Calculated properties

Task: estimate the OFR2 result for Te_{I} in AgBa2IO6 (R-3, no. 148) (1 in 4).
Answer: computed largest eigenvalue gap in the neighborhood of the Fermi level 0.542 eV and computed energy gap between occupied and unoccupied states 0.000 eV

Task: estimate the DFT (PBEsol) result for CuFeGa2Hf2Ir2 (P-4m2, no. 115).
Answer: electronic density of states near the Fermi level (within about 0.4 eV) 0.471 states/eV per atom, DOS spin polarization near E_F 24.32 % and largest local spin magnetic moment μ_spin 0.563 μB

Q: What does SevenNet-0 (machine-learned potential) give for AlInN2 (aluminum indium nitride) (P4/mmm, no. 123)?
A: The bulk modulus B is 239 GPa.

Task: estimate the HSE06 hybrid DFT result for a Cd2Hg2STe3(010) slab (Cm, no. 8) (11.2 Å film) (remark: doubtful: it includes the strain energy of another functional's geometry).
Answer: surface energy 0.17 J/m²

Task: estimate the r2SCAN meta-GGA result for intermetallic YbPb (P4/mmm, no. 123) (remark: doubtful).
Answer: cell volume per atom 28.3 Å³ per atom
Experimentally, it has a volume of 28.72 Å³/atom (diffraction).

Q: What does optPBE-vdW give for V2Ni3PtSi6 (vanadium nickel platinum silicide) (Fmm2, no. 42)?
A: The computed energy band gap is 0.00 eV.

Task: estimate the DFT (PBEsol) result for an intermetallic Cu3In(100) slab (I4/mmm, no. 139) (7.6 Å film).
Answer: workfunction 4.42 eV

Task: estimate the PET-OMat-S (machine-learned potential) result for Pt_{Cu} in intermetallic MgTiCu4In2 (P4/mmm, no. 123) (1 in 16).
Answer: ΔE_sub -1.31 eV

Task: estimate the vdW-DF-cx result for Vac_{Rh}^0 in intermetallic Ca6RhPt (P-31c, no. 163) (32-atom cell, from the pure elements) (remark: doubtful: it includes the strain energy of another functional's geometry).
Answer: defect formation enthalpy ΔH_f 0.96 eV

Q: What does r2SCAN meta-GGA give for intermetallic CaZn11 (I4_1/amd, no. 141)?
A: The length of lattice vector a is 10.50 Å and the lattice constant c is 6.738 Å.
In experiments on it, a = 10.699, c = 6.83 Å (quoted from Pearson's crystal database).

Task: estimate the r2SCAN meta-GGA result for Sc6OsTe2 (P-62m).
Answer: electronic density of states near the Fermi level (within about 0.4 eV) 0.871 states/eV per atom

Task: estimate the DFT (PBEsol) result for a (100) slab of Rb2NiBr5 (rubidium nickel bromide) (I4mm, no. 107) (18.6 Å film).
Answer: IP 5.90 eV

Q: What does HSE06 hybrid DFT give for the (110) surface of WRu2Zn (P4/mmm) (6.5 Å film) (remark: doubtful: it includes the strain energy of another functional's geometry)?
A: The surface energy is 2.71 J/m².

Q: What does PBEsol+D3(BJ) give for P substituting for Te (site 2 of 2) in InGa2TeSe2 (P3m1) (1 in 8) (remark: doubtful)?
A: The M_tot per cell is 0.001 μB and the largest local spin magnetic moment μ_spin is 0.000 μB.

Task: estimate the BEEF-vdW result for Vac_{Ir}^0 in intermetallic HfZrIr4Zn2 (P4/mmm, no. 123) (32-atom cell, from the pure elements) (remark: doubtful: it includes the strain energy of another functional's geometry).
Answer: defect formation enthalpy ΔH_f 1.50 eV

Task: estimate the r2SCAN meta-GGA result for a neutral O vacancy (site 1 of 7) in Sr2V2O7 (P-1) (44-atom cell) (remark: doubtful).
Answer: computed largest eigenvalue gap in the neighborhood of the Fermi level 2.526 eV

Q: What does r²SCAN+D4 give for As_{S} (next to 1 Ca and 5 Sr) in Sr3CaS4 (strontium calcium sulfide) (Cmmm, no. 65) (1 in 16)?
A: The M_tot per cell is 1 μB and the largest local spin magnetic moment μ_spin is 0.580 μB.

Q: What does r²SCAN+SOC give for Ga substituting for Ti in TiSi2 (P3212) (1 in 9)?
A: The electronic density of states near the Fermi level (within about 0.4 eV) is 0.364 states/eV per atom.

Q: What does MS-PBEl give for a CdNa2STe(11-20) slab (P3m1, no. 156) (11.4 Å film)?
A: The E_vac − E_CBM is 2.70 eV.

Task: estimate the r2SCAN meta-GGA result for intermetallic NiCuSn2 (P-3m1, no. 164).
Answer: cell volume per atom 17.7 Å³ per atom

Task: estimate the r2SCAN meta-GGA result for a (100) slab of Ba2GaSnAs (barium gallium tin arsenide) (P2_1/m, no. 11) (7.5 Å film).
Answer: IP 2.92 eV

Q: What does LDA (VWN) give for a (001) film of Tm (about 8 Å thick) (remark: doubtful)?
A: The electronic density of states near the Fermi level (within about 0.2 eV) is 15.87 states/eV per atom, the DOS spin polarization near E_F is -96.09 % and the largest local spin magnetic moment μ_spin is 1.134 μB.

Q: What does r2SCAN meta-GGA give for an intermetallic Mg2YNi(001) slab (Cmcm, no. 63) (12.3 Å film)?
A: The average nearest-neighbor distance is 2.722 Å, the extent of the slab's atomic coordinates along the surface normal is 11.29 Å and the minimum interatomic distance is 2.612 Å.

Task: estimate the optB88-vdW result for Al_{Mg} in MgHg2Zn2Te5 (magnesium mercury zinc telluride) (I-4m2, no. 119) (1 in 5) (remark: doubtful: it includes the strain energy of another functional's geometry).
Answer: ΔE_sub 1.13 eV

Q: What does HSE06 hybrid DFT give for Cu substituting for Pt in Sr2CaPt6PdB2 (C2/m) (1 in 18)?
A: The electronic density of states near the Fermi level (within about 0.4 eV) is 0.197 states/eV per atom.

Task: estimate the r²SCAN+D3(BJ) result for O_{N} (next to 3 Mg, 2 Ta and 1 Ti) in Mg4Ta3TiN8 (magnesium tantalum titanium nitride) (R-3m, no. 166) (1 in 16).
Answer: ΔE_sub -1.96 eV

Task: estimate the HSE06 hybrid DFT result for a BiGeNaTe3(11-20) slab (P3m1, no. 156) (10.8 Å film).
Answer: computed smallest direct gap 1.220 eV

Q: What does r²SCAN+rVV10 give for the (100) surface of Cd3Zn2Se2Te3 (Imm2) (8.7 Å film)?
A: The E_vac − E_CBM is 3.77 eV.

Task: estimate the r2SCAN meta-GGA result for RuPtAgAl (F-43m).
Answer: length of lattice vector a 6.190 Å

Q: What does r²SCAN+D3(BJ)-ATM give for an intermetallic Ti4RhPd(101) slab (P4/mmm, no. 123) (11.6 Å film)?
A: The electronic density of states near the Fermi level (within about 0.2 eV) is 0.777 states/eV per atom.

Task: estimate the DFT (PBEsol) result for KCd2F5 (potassium cadmium fluoride) (Immm, no. 71).
Answer: bulk modulus B 59 GPa

Q: What does DFT (PBEsol) give for C3GaNSi3 (Pm, no. 6)?
A: The elastic Debye temperature θ_D is 952.9 K.